Calculated properties

* BrHILu in P3m1: r2SCANh calculated smallest direct gap 4.363 eV
* InScB2N4 in P3m1: HSE06 calculated smallest direct gap 2.395 eV, median energy of the optical transitions 8.363 eV
* AgBiBr$_6$Cs$_2$ double perovskite, +2% equibiaxial strain in (111): HSE06@PBE calculated smallest direct gap 3.144 eV [measured: AgBiBr6Cs2 (Fm-3m): smallest direct gap = 2.5 eV (film, optical absorption)]
* C2Cl4N3P in Cmcm, at 8 GPa: evGW0@PBEsol calculated smallest direct gap 5.390 eV
* CdGeIn2O5 in P3m1, on the lattice of CdGeGa2O5: TASK calculated smallest direct gap 2.037 eV
* BrIrSe in Pmmn: HSE06+D3(BJ) calculated smallest direct gap 0.741 eV
* CdI2-type S$_2$Si in P$\bar{3}$m1: HSE06+D3(BJ) calculated smallest direct gap 2.887 eV, median energy of the optical transitions 7.481 eV
* BaCu$_2$Se$_2$ in Pnma, -1.2% equibiaxial strain in (001): evGW0@r2SCAN calculated smallest direct gap 1.223 eV [measured: unstrained BaCu2Se2 (Pnma): band gap = 1.63 eV (diffuse reflectance)]
* 3C-CSi in F$\bar{4}$3m: r²SCAN calculated smallest direct gap 5.048 eV [measured: smallest direct gap = 6.0 eV (3C, 298 K)]
* stannite Cu$_2$SiTe$_4$Zn, +1.6% equibiaxial strain in (001): HSE06 calculated smallest direct gap 1.085 eV [measured: unstrained Cu2SiTe4Zn (tetragonal, I-42m): band gap = 1.47 eV]
* MgSe$_2$Te$_3$Zn$_4$ in R3m, +2% strain applied along the [11$\bar{2}$0] axis: PBEsol calculated smallest direct gap 0.551 eV
* Ba4Ge3O10 in I4/mmm: HSE06 calculated smallest direct gap 2.203 eV
* Ge$_2$HfO$_8$Ti in Imm2, -0.75% equibiaxial strain in (001): PBEsol calculated smallest direct gap 1.572 eV
* CaSnTeO6 in P312: HSE06 calculated smallest direct gap 4.916 eV, hole mass (harmonic mean over directions) 3.764 m_e
* Ga2SeSTe in Cc: PBEsol calculated smallest direct gap 1.826 eV
* GeO$_4$Si in Fdd2, +3% strain applied along the [001] axis: r2SCAN0 calculated smallest direct gap 7.468 eV
* C$_2$H$_4$Sb$_4$ in Cc, at 3 GPa: rVV10 calculated smallest direct gap 0.602 eV
* BrCl$_2$INiRb$_2$ in Amm2: PBEsol calculated smallest direct gap 0.466 eV
* In2Al2BP5 in Cm, +1.2% biaxial strain in the (010) plane: GW (G0W0 from r2SCAN) calculated smallest direct gap 1.601 eV
* Ag$_2$GeSSe$_2$ in Cmc2$_1$, -2.4% equibiaxial strain in (001): HSE06 calculated smallest direct gap 1.298 eV, energy relative to the unstrained cell 7.185 meV/atom, mean in-plane stress, positive in tension -1.945 GPa
* In$_7$Te$_{10}$ in R32, at 1.5 GPa: CAM-B3LYP calculated smallest direct gap 4.366 eV
* C$_{13}$H$_{10}$N$_4$Te$_5$ in C2, -1.5% equibiaxial strain in (010): RS-DDH calculated smallest direct gap 2.576 eV
* CuIO$_2$Sr$_2$ in R$\bar{3}$m, -1.6% equibiaxial strain in (0001): HSE06 calculated smallest direct gap 4.201 eV, energy relative to the unstrained cell 4.092 meV/atom, mean in-plane stress, positive in tension -1.722 GPa
* Ag$_2$CdSe$_3$SiTe in Cm: HSE06 calculated smallest direct gap 1.276 eV, hole mass (harmonic mean over directions) 0.820 m_e